First-principles data

Q: What does HSE06 hybrid DFT give for the (001) facet of CdGa₂O₆Sn [C2/c, monoclinic] (8.3 Å film)?
A: The VBM depth below vacuum is 7.17 eV.

Q: What does HSE06 hybrid DFT give for the (001) surface of BiInO3 [Pnma] (8.4 Å film)?
A: The VBM depth below vacuum is 5.93 eV.

Task: estimate the DFT-LDA result for a two-dimensional structure of BrHHfS [R3m, rhombohedral] (1 layer) (remark: doubtful).
Answer: VBM depth below vacuum 6.77 eV

Task: estimate the DFT-LDA result for the (001) facet of GaS [Pnnm, orthorhombic] (10.9 Å film).
Answer: VBM depth below vacuum 5.57 eV
Experimentally, GaS (P63/mmc) has an ionisation energy of 6.5 eV (ultraviolet photoemission in ultrahigh vacuum).

Task: estimate the DFT (PBEsol) result for the (010) facet of As₃Ga₂In₂Sb [Cm, monoclinic] (4.2 Å film).
Answer: VBM depth below vacuum 5.11 eV

Task: estimate the HSE06 hybrid DFT result for a neutral missing Te atom (VTe) (site 2 of 3) in a sheet of SSb₆Te₈ (30-atom cell) (remark: doubtful).
Answer: VBM depth below vacuum 5.40 eV

Task: estimate the HSE06 hybrid DFT result for the (100) facet of N₃Sc₂Y [Cmcm, orthorhombic] (5.7 Å film).
Answer: VBM depth below vacuum 4.15 eV

Q: What does DFT (PBEsol) give for the (100) surface of CsK2AsO4 [I-42m] (9.6 Å film)?
A: The VBM depth below vacuum is 5.33 eV.

Task: estimate the rSCAN result for the (001) facet of Cs₂MoO₂S₂ [C2/c, monoclinic] (13.1 Å film).
Answer: VBM depth below vacuum 5.81 eV

Q: What does HSE06 hybrid DFT give for a (100) film of SrZn2As2 (about 8 Å thick (on the ordered crystal's own axes), with P for the outermost As)?
A: The VBM depth below vacuum is 3.79 eV.

Q: What does r2SCAN meta-GGA give for a two-dimensional structure of Ge₂Sb₃ScTe₈ [Cm, monoclinic] (1 layer) (remark: doubtful)?
A: The VBM depth below vacuum is 4.68 eV.

Q: What does r2SCAN meta-GGA give for the (112̄0) facet of FrO₂Y [P6₃/mmc, hexagonal] (3.5 Å film)?
A: The VBM depth below vacuum is 4.00 eV.